Calculated properties

crystal	symmetry	case	experiment	functional	remark	result
rutile GeO2	P42/mnm	+2% biaxial strain in the (100) plane	unstrained GeO2 (P42/mnm): electronic permittivity = 4.4 (along c); unstrained GeO2 (tetragonal, rutile, P42/mnm): refractive index = 2.05	PBE	doubtful	mean clamped-ion dielectric constant 4.848; direction-averaged n(0) 2.202
iridium molybdenum oxide (IrMoO4)	Cmmm, orthorhombic	-	-	PBE	not the ground state	D(EF) 0.372 states/eV per atom; DOS spin polarization near EF 23.00 %
Mn-Fe compound MnFe2	P-3m1, trigonal	(0001)-plane biaxial strain: -1.5%	-	LDA	-	a-axis length 2.365 Å; lattice constant c 5.923 Å; ρ_calc 9.646 g cm⁻³; average distance from each atom to its closest neighbor 2.365 Å; shortest Mn–neighbor distance in the first coordination shell 2.365 Å; longest Mn bond length in the first coordination shell 2.399 Å
aluminum carbide (Al4C3)	R-3m, rhombohedral	-	band gap = 2.0 eV (approximate value)	LDA	-	theoretical bandgap energy 0.80 eV
vanadium oxide (V2O5)	Cm, monoclinic	-	V2O5 (Pmmn): smallest direct gap = 2.3 eV (powder, diffuse reflectance)	PBE	-	theoretical Eg^dir 1.524 eV
NbS2	-	sheet, on the lattice of MoS2	-	LDA	-	electronic DOS in a window of about ±0.2 eV centered on the Fermi energy 0.814 states/eV per atom
indium gallium nitride (InGaN2)	P6_3mc, hexagonal	at p = 2 GPa	In0.5Ga0.5N (alloy, wurtzite, P63mc): band gap = 1.75 eV (film, 295 K, optical absorption)	HSE06@PBE	-	theoretical bandgap energy 1.33 eV
cadmium iodide (CdI2)	-	2D slab, in-plane εxx = εyy = +1%	-	PBEsol	-	average distance from each atom to its closest neighbor 2.985 Å; thickness t measured between outermost atomic centres 3.373 Å; shortest Cd–neighbor distance in the first coordination shell 2.985 Å; longest Cd bond length in the first coordination shell 2.985 Å
Co3GeHf3Si2	P-6, hexagonal	-	-	WC	-	magnetic moment per atom 0.02 μB per atom
C3Hf3NTi	R3m, rhombohedral	(0001)-plane biaxial strain: -0.5%	-	PBEsol	-	out-of-plane strain normal to (0001) 0.266 %
Ge2SbScTe5	P3m1, trigonal	(0001)-plane biaxial strain: -1%	-	PBE	doubtful	electron effective mass 0.53 mₑ
CdHg2Zn2Te5	Imm2	+0.75% uniaxial strain along [100]	-	Stillinger-Weber (force field)	-	volume per atom 31.6 Å3/atom
TaNb3S8	P3m1	-	-	PBE+D3(BJ)	-	ΔHf -1.19 eV atom⁻¹
BaSrZr2O6	Imm2	-	-	MACE-MPA-0 (machine-learned potential)	-	volume per atom 14.9 Å3/atom
titanium antimonide (TiSb)	P6_3/mmc, hexagonal	-	-	PBE	-	ΔHf -0.42 eV atom⁻¹
lithium tin nitride (Li2SnN2)	P-3m1, trigonal	uniaxial strain ε = +0.5% along [0001]	-	TPSS	-	volume per atom 10.2 Å3/atom
Ca2TiVO6	P4/mmm	-	-	HSE03	-	theoretical bandgap energy 0.00 eV
cubic double perovskite Ba2NbO6Y	-	-	-	LAK	doubtful	electron effective mass 0.77 mₑ
Pt-Bi compound Pt2Bi3	P6_3/mmc, hexagonal	-	-	PBEsol	-	bulk modulus 107 GPa
Si2CGe	P3m1	+3% shear strain between [11-20] and [1-100]	-	GFN1-xTB (tight binding)	-	theoretical bandgap energy 0.00 eV
C5Si4Sn	I-4m2, tetragonal	(100)-plane biaxial strain: +1.5%	-	PET-MAD-S 1.6 (machine-learned potential)	-	volume per atom 11.7 Å3/atom
calcium strontium titanium oxide (CaSrTi2O6)	Amm2, orthorhombic	-	-	PBEsol	-	reciprocal of the direction-averaged inverse hole effective mass 1.216 mₑ
lead zirconium titanium oxide (Pb2ZrTiO6)	R3m, rhombohedral	-	-	PBE0	-	theoretical Eg^dir 4.994 eV
Hg3SeTe2	P3m1, trigonal	uniaxial strain ε = -3.6% along [0001]	-	PBEsol	-	a-axis length 4.572 Å; lattice constant c 10.66 Å; ρ_calc 8.055 g cm⁻³; average distance from each atom to its closest neighbor 2.727 Å; shortest Te–neighbor distance in the first coordination shell 2.782 Å; longest Te bond length in the first coordination shell 2.799 Å